First-principles data

Calculations on Pb5S2SeTe2 (R3m, No. 160) with DFT-PBEsol yield a volume per atom of 31.4 Å³/atom.
With DFT-r2SCAN, we obtain for TaNbO5 (Pmm2, No. 25) a volume per atom of 13.9 Å³/atom.
With PET-MAD-S 1.6 (machine-learned potential), we obtain for TaZn2 (P63/mmc) (+1% biaxial strain in the (0001) plane) a volume per atom of 14.7 Å³/atom.
With DFT-PBEsol, we obtain for zinc-blende InP (F-43m) a volume per atom of 25.4 Å³/atom. Measurements on it find a volume of 25.41 Å³/atom (diffraction).
With non-SCC DFTB (tight binding), we obtain for coesite (SiO2) (ε_biax = +1.5% in the (001) plane) a volume per atom of 11.2 Å³/atom. In experiments on unstrained SiO2 (C2/c), the volume is 11.45 Å³/atom (diffraction).
Calculations on WO3 (Pm-3m, No. 221) with DFT-r2SCAN yield a volume per atom of 13.7 Å³/atom. Experimentally, WO3 (P21/c) has a volume of 13.22 Å³/atom (diffraction).
With DFT-PBE, we obtain for RuNbO4 (Cmmm, No. 65) (ε_biax = +0.8% in the (100) plane) a volume per atom of 11.6 Å³/atom.
Calculations on Ga2SeS (P-6m2, No. 187) with PBE+D4 yield a volume per atom of 22.5 Å³/atom.
Calculations on Al3GaO6 (R3, No. 146) (pressure: 4 GPa) with DFT-PBEsol yield a volume per atom of 8.7 Å³/atom.
Calculations on HfGeO4 (I-4m2, No. 119) with PET-OMat-S (machine-learned potential) yield a volume per atom of 12.6 Å³/atom. As measured, HfGeO4 (I41/a) has a volume of 10.34 Å³/atom (diffraction).
With MACE-MPA-0 (machine-learned potential), we obtain for WMo7N8 (P3m1) (-0.5% biaxial strain in the (0001) plane) (remark: doubtful) a volume per atom of 9.9 Å³/atom.
With DFT-PBEsol, we obtain for ZrVN2 (P4/mmm) a volume per atom of 10.4 Å³/atom.
With SevenNet-l3i5 (machine-learned potential), we obtain for chalcopyrite AgInSe2 (pressure: 6 GPa) a volume per atom of 26.2 Å³/atom. In the lab, AgInSe2 (I-42d) at ambient pressure shows a volume of 27.27 Å³/atom (diffraction).
With DFT-PBE, we obtain for GaInN2 (Cm) a volume per atom of 13.7 Å³/atom.
Calculations on wurtzite ZnO (P63mc) with CHGNet 0.3.0 (machine-learned potential) yield a volume per atom of 12.4 Å³/atom. Experimentally, it has a volume of 11.90 Å³/atom (293 K, diffraction).
With DFT-PBE, we obtain for HfZr3O8 (Immm, No. 71) a volume per atom of 13.0 Å³/atom.
Calculations on PdCu7In4 (P-3m1, No. 164) (-0.5% axial strain in the [11-20] direction) with PET-OMAD-S (machine-learned potential) yield a volume per atom of 14.8 Å³/atom.
Calculations on 2H-WSe2 (P6_3/mmc, No. 194) with PET-OMAD-S+D3(BJ) (machine-learned potential) yield a volume per atom of 18.8 Å³/atom. In the lab, it shows a volume of 20.15 Å³/atom (diffraction).
With DFT-r2SCAN, we obtain for YbO (Fm-3m, No. 225) a volume per atom of 13.6 Å³/atom. As measured, it has a volume of 14.35 Å³/atom (diffraction).
With MACE-MPA-0 (machine-learned potential), we obtain for CoPt3Ni2Si3 (P3m1, No. 156) a volume per atom of 14.7 Å³/atom.
Calculations on GeZnO2 (P3m1, No. 156) with DFT-PBEsol (remark: doubtful) yield a volume per atom of 14.3 Å³/atom.
With rigid-ion Morse (force field), we obtain for LiCrO2 (C2/m, No. 12) (remark: doubtful: it relaxed to a cell whose proportions differ from the given one's by over 8%) a volume per atom of 8.8 Å³/atom. As measured, LiCrO2 (R-3m) has a volume of 8.76 Å³/atom (diffraction).
Calculations on GeTi2O6 (C222, No. 21) with DFT-r2SCAN yield a volume per atom of 18.8 Å³/atom.
With PET-OMat-S (machine-learned potential), we obtain for MnGeO4 (Cmmm, No. 65) (ε_biax = +2% in the (001) plane) a volume per atom of 10.0 Å³/atom.